DFT results

Compound	Space group	System	Method	Remark	Result	lab value
Ho2Sn2O7	Fd-3m	-	the study of doping limits (r2SCAN, against HSE06's band edges)	-	n-type pinning energy below the CBM 0.41 eV; p-type Fermi level limit above Ev 1.07 eV	-
monoclinic MnGeO3 (22-1) surface	-	-	r2SCAN+U	-	surface energy γ 0.9 J/m^2	-
GeS2	I-42d	-	r2SCAN	-	formation enthalpy -0.4 eV per atom	GeS2 (phase not stated): formation enthalpy -125.4 kJ/mol (298 K)
Ti6AlSb (111) surface	Pm-3	-	PBEsol	-	E_vac − EF 3.7 eV	-
Gd7TmGa8O24	Cm	-	r2SCAN	4f moments left out; the magnetic order is undecided	largest atomic magnetic moment 6.86 μB; magnetisation μ0M 0.18 T; energy advantage of parallel spin alignment over the best alternative arrangement -2 meV per magnetic atom	-
HgCd3S4	P-43m	-	r2SCAN+rVV10	-	equilibrium crystal shape (ECS) elongation 1; equilibrium morphology flatness 1; largest {hkl} Wulff area fraction 71 %; area-weighted mean surface energy from the Wulff construction 0.53 J/m^2; ΔEf (5 nm particle) -0.534 eV per atom; particle sphericity from the Wulff construction 0.941	-
Ti4AlC3	P6_3/mmc	interstitial selenium	r2SCAN	-	volume change on inserting one Se atom 8.4 Å^3; change in the cell's net magnetic moment due to a single selenium interstitial 0.00 μB	-
BaSn3O4	P-62c	gap: G0W0, wavelength: 589, thickness: 500	an independent-particle absorption spectrum (r2SCAN+rVV10, shifted to G0W0's gap)	-	calculated absorption onset relative to the band gap 0.01 eV; n(589 nm) 2.40; birefringence at 589 nm 0.078	-
Ni3Sn2Sb	Cmcm	-	r2SCAN	−1.42 eV and −1.70 eV on other faces	E_ads of CO (r2SCAN) -1.66 eV	-
Li7Cd2	P-3m1	-	r2SCAN	-	mass density 2.73 g/cm3; ΔE vs. competing phases 2 meV per atom; cohesive energy 1.62 eV per atom; density of states at the Fermi level 0.46 per eV per atom	-
Cs2AlHF4	Pnma	-	r2SCAN	-	magnetization M 0.0 μB/atom	-
Zr4O	R-3	(01-15) surface	r2SCAN	-	E_vac − EF 3.3 eV	-
K2Mg2O3	P21/c	-	HSE06	-	calculated min. direct gap 4.63 eV	-
Sr4Bi2O	I4mm	-	r2SCAN+rVV10	-	formation enthalpy -1.7 eV per atom	-
BaRu2P2 (001) surface	I4/mmm	sites: 1	RPA, on RPBE's structures	-	RPA adsorption energy of H2O -0.73 eV; RPA adsorption energy of NH3 -0.44 eV; RPA adsorption energy difference (H2O minus NH3) -0.29 eV	-
LiRh2As	Fm-3m	-	r2SCAN	-	G 76 GPa; elastic modulus 201 GPa	-
ZnAlPSe	R3m	Li on Zn's site	r2SCAN, against HSE06's band edges	-	acceptor ionisation energy (EA − EV) 0.54 eV; energy separation between the deepest defect level and the nearest band edge 0.54 eV	-
Y3MoO6	R-3	-	r2SCAN+U	-	magnetization M 0.0 μB/atom	-
Ti3PtC	R-3c	-	r2SCAN	-	magnetization M 0.0 μB/atom	-
Cd4TeS3 (11-20) surface	R3m	-	HSE06, as a correction to r2SCAN+rVV10	-	ionization energy of the lowest-energy surface (HSE06) 5.24 eV; HSE06 electron affinity 4.53 eV	-
La2NiP	Cmcm	-	r2SCAN+rVV10	-	calculated band gap Eg 0.0 eV	-
YInTe3	Ama2	-	r2SCAN+rVV10	-	calculated band gap Eg 1.1 eV	-
Pd3SnP16F48	R3m	-	r2SCAN+rVV10	the magnetic order is undecided	magnetization M 0.0 μB/atom	-
Ti6ZnGa	Pmm2	-	r2SCAN	-	formation enthalpy -0.1 eV per atom	-
Ho5Tl3	I4/mcm	-	r2SCAN	-	mean atomic volume 28 Å3/atom	-
Zn2Si2SbAs3	C2	carbon replacing arsenic	a hydrogen-like model (on r2SCAN's band mass)	a hydrogen-like estimate	acceptor ionisation energy (EA − EV) 0.02 eV; energy separation between the deepest defect level and the nearest band edge 0.02 eV	-
LaAl2Ge2 (10-11) surface	P-3m1	-	r2SCAN	-	E_vac − EF 3.3 eV	-
CrZr7O16	P1	-	r2SCAN	the magnetic order is undecided	magnetization M 0.1 μB/atom	-
ZrTi2O	Cmmm	(021) surface	r2SCAN	on (021), with the saddle 0.37 eV below the gas	r2SCAN E_act for surface dissociation of H2 (gas-phase initial state) 0 eV	-
Bi2MoO6	Pca2_1	-	r2SCAN	-	mean atomic volume 14 Å3/atom	volume 13.62 Å³/atom (diffraction)
BaGa(BO3)F2	P6_3/m	nickel replacing boron	the study of a defect (r2SCAN, along one configuration coordinate)	-	defect emission linewidth (FWHM) at T = 300 K 0.71 eV; defect electron-phonon coupling strength (Huang-Rhys S) 25.3	-
CsK2Au3Sb2	R-3m	interstitial hydrogen	r2SCAN+rVV10, against HSE06's band edges	-	energy separation between the deepest defect level and the nearest band edge 0.36 eV; depth of the donor charge transition level from the CBM 0.36 eV; acceptor ionisation energy (EA − EV) 1.11 eV; defect formation energy of interstitial hydrogen in the +1 charge state for EF at the top of the valence band 0.83 eV	-